First-principles data

## AlGaO₃ (Cm), -1.5% biaxial strain in the (001) plane
PET-OMat-S (machine-learned potential) results
strain energy Es: 5.057 meV per atom
avg. in-plane stress (+ = tension): -5.243 GPa

## Ga₄N₃P (Pmm2)
PBE+D3(BJ) results
volume: 15.1 Å^3/atom

## RuHfC (P6̄2m)
vdW-DF results
electronic DOS in a window of about ±0.2 eV centered on the Fermi energy: 0.469 states/eV per atom

## cubic rubidium hexaiodoplatinate(IV)
r2SCAN meta-GGA results
volume: 40.9 Å^3/atom
experiment: volume 39.20 Å³/atom (diffraction)

## In₃PAs₂ (I4̄m2)
PET-OMAD-S (machine-learned potential) results
elastic stiffness constant C44: 35.82 GPa
Poisson's ratio νH in the Hill approximation: 0.294
empirical-model Hv: 4.027 GPa
speed of sound (longitudinal, polycrystalline): 4.143 km s⁻¹
polycrystalline shear wave velocity: 2.237 km s⁻¹
θD from the mean sound velocity: 246.9 K

## In₈PAs₇ (R3), +1.5% uniaxial strain along [1-100], other dimensions held
PET-OMat-S+D3(BJ) (machine-learned potential) results
strain energy Es: 1.522 meV per atom
applied uniaxial stress (σ > 0 for tension): 1.270 GPa

## SnGeSi₄N₈ (Pm), -2% biaxial strain in the (001) plane
PBE0@PBE results
calculated minimum direct band gap: 4.844 eV

## Sn₂PbAu₂Li (R3m)
r2SCAN meta-GGA results
electronic DOS in a window of about ±0.2 eV centered on the Fermi energy: 0.470 states/eV per atom

## TiNb₅C₃B₃ (P3m1), at 7.5 GPa
r2SCAN meta-GGA results
electronic DOS in a window of about ±0.4 eV centered on the Fermi energy: 0.329 states/eV per atom

## sodium hexafluoroindate (Na₃InF₆) (Fm3̄m), at 20 GPa
DFT (PBEsol) results
unit cell dimension a: 7.813 angstrom
density ρ: 4.148 g/cm³
⟨dNN⟩: 2.109 angstrom
shortest In–X distance (X in the first shell): 1.964 angstrom
maximum distance from In to its first-shell neighbors: 1.964 angstrom
volumetric strain: -21.25 %

## MoSSe (P6₃mc), +1.6% biaxial strain in the (0001) plane
PBE+D3(BJ) results
remark: without LO-TO splitting
maximum zone-center phonon frequency (no LO-TO splitting): 431 cm-1
experiment: MoSSe (Janus 2H-type monolayer, P3m1): highest zone-centre phonon 441 cm⁻¹ (monolayer, 298 K, Raman)

## NaCl-type yttrium monoselenide
DFT (PBEsol) results
elastic stiffness constant C44: 14.07 GPa
temperature of fusion (T_fus): 2285 K
Poisson's ratio νH in the Hill approximation: 0.326
speed of sound (longitudinal, polycrystalline): 4.699 km s⁻¹
polycrystalline shear wave velocity: 2.389 km s⁻¹
θD from the mean sound velocity: 280.1 K
experiment: melting point 2390 K (polycrystal, visual polythermal analysis)

## rock-salt lanthanum monotelluride
DFT (PBEsol) results
electronic DOS in a window of about ±0.2 eV centered on the Fermi energy: 0.657 states/eV per atom
avg. Fermi velocity vF: 6.828 10⁵ m/s
arithmetic mean of the Voigt and Reuss shear moduli: 22.95 GPa
VRH Young's modulus: 61.40 GPa
elastic stiffness constant C11: 162.2 GPa
elastic stiffness constant C12: 13.34 GPa

## Ge3Si (R-3m)
rev-vdW-DF2 results
volume: 23.0 Å^3/atom

## Ti₂Si₃C₅ (P3m1)
DFT (PBEsol) results
remark: doubtful
mh* (harmonic average over directions): 0.897 m_e

## Ga2Al2GeO8 (C2/m), at 6 GPa
r2SCAN+D3(BJ) results
calculated minimum direct band gap: 4.058 eV